Simulation summary

Q: What does r²SCAN give for ordered Cs$_{0.25}$Na$_{0.5}$Li$_{0.25}$N$_3$ (C2)?
A: The average volume per atom is 15.9 Å^3/atom.

Task: estimate the GGA-PBE result for InCu$_2$Ca$_2$ (P4/mbm).
Answer: average volume per atom 22.9 Å^3/atom

As measured, Co3Cs2S4 (Ibam) has a volume of 24.73 Å³/atom (diffraction).
Task: estimate the r²SCAN+rVV10 result for Co$_3$Cs$_2$S$_4$ (Ibam).
Answer: average volume per atom 23.9 Å^3/atom

Task: estimate the r²SCAN+rVV10 result for VAgCl$_6$ (P4$_2$/m).
Answer: average volume per atom 23.0 Å^3/atom

Q: What does GGA-PBE give for Ce2Be10C7 (I4/mmm)?
A: The average volume per atom is 8.4 Å^3/atom.

Q: What does GGA-PBE give for Zn$_3$PrAs$_3$ (P6$_3$/mmc)?
A: The average volume per atom is 22.8 Å^3/atom.

Q: What does r²SCAN+rVV10 give for CdCa$_2$S$_3$ (P-3m1)?
A: The average volume per atom is 21.9 Å^3/atom.

Experimentally, MgB4 (Pnma) has a volume of 9.04 Å³/atom (diffraction).
Q: What does r²SCAN give for magnesium tetraboride (Pnma)?
A: The average volume per atom is 8.9 Å^3/atom.

When TlAu3Rb2 (Pmma) is measured, the volume is 28.76 Å³/atom (293 K, diffraction).
Q: What does HSEsol give for TlAu$_3$Rb$_2$ (Pmma)?
A: The average volume per atom is 28.9 Å^3/atom.

Q: What does HSE give for BaAg$_2$SiSe$_4$ (I-42m)?
A: The average volume per atom is 26.5 Å^3/atom.

Task: estimate the r²SCAN result for Cu$_7$YO$_{12}$ (Im-3).
Answer: average volume per atom 9.4 Å^3/atom

Task: estimate the r²SCAN+rVV10 result for Al$_2$BiSbO$_6$ (P-1).
Answer: average volume per atom 14.0 Å^3/atom

Task: estimate the r²SCAN+rVV10 result for InSc$_2$NaS$_4$ (P2/m).
Answer: average volume per atom 21.3 Å^3/atom

Q: What does r²SCAN give for KPt2As2 (P4/nmm)?
A: The average volume per atom is 20.2 Å^3/atom.

Task: estimate the GGA-PBE result for AlNiSc (Pnma).
Answer: average volume per atom 16.1 Å^3/atom

Q: What does r²SCAN give for PdSnF8 (C2/m)?
A: The average volume per atom is 13.1 Å^3/atom.

Task: estimate the r²SCAN result for Na2Li2BaTe3 (P4mm).
Answer: average volume per atom 29.7 Å^3/atom

Task: estimate the r²SCAN result for RbPF6 (P63/mmc).
Answer: average volume per atom 14.8 Å^3/atom

Q: What does r²SCAN give for SnNi$_3$P$_2$ (Cmc2$_1$)?
A: The average volume per atom is 13.7 Å^3/atom.

Q: What does GGA-PBE give for MnCoAsO$_6$ (P4$_2$nm)?
A: The average volume per atom is 9.3 Å^3/atom.

Measurements on CuEuSF (P4/nmm) find a volume of 16.85 Å³/atom (diffraction).
Task: estimate the r²SCAN result for CuEuSF (P4/nmm).
Answer: average volume per atom 16.3 Å^3/atom

Q: What does r²SCAN give for Al$_2$Os$_2$La (I4/mmm)?
A: The average volume per atom is 19.3 Å^3/atom.

Task: estimate the GGA-PBE result for MoLaBa$_2$O$_6$ (Fm-3m).
Answer: average volume per atom 16.3 Å^3/atom

In the lab, FeO2 (P1) shows a volume of 14.21 Å³/atom (diffraction).
Task: estimate the r²SCAN result for iron dioxide (Pbca).
Answer: average volume per atom 9.0 Å^3/atom

Q: What does vdW-DF-cx give for PtMgO$_3$ (R3c)?
A: The average volume per atom is 10.6 Å^3/atom.

Q: What does GGA-PBE give for Pt$_4$BaB$_4$ (I4/m)?
A: The average volume per atom is 14.4 Å^3/atom.

Measurements on Be(H2PO2)2 (P41212) find a volume of 11.45 Å³/atom (293 K, diffraction).
Task: estimate the r²SCAN+rVV10 result for Be(H2PO2)2 (P41212).
Answer: average volume per atom 10.8 Å^3/atom

Task: estimate the GGA-PBE result for LiRhGe (P4/nmm).
Answer: average volume per atom 16.9 Å^3/atom

Q: What does r²SCAN give for CoScSi (P-62m)?
A: The average volume per atom is 14.8 Å^3/atom.

When ScF3 (Pm-3m) is measured, the volume is 16.15 Å³/atom (300 K, diffraction).
Task: estimate the r²SCAN result for ScF3 (R-3c).
Answer: average volume per atom 16.0 Å^3/atom

Task: estimate the r²SCAN result for CuLiGe (F-43m).
Answer: average volume per atom 15.3 Å^3/atom

Task: estimate the r²SCAN+rVV10 result for MnMgO$_3$ (R-3).
Answer: average volume per atom 9.5 Å^3/atom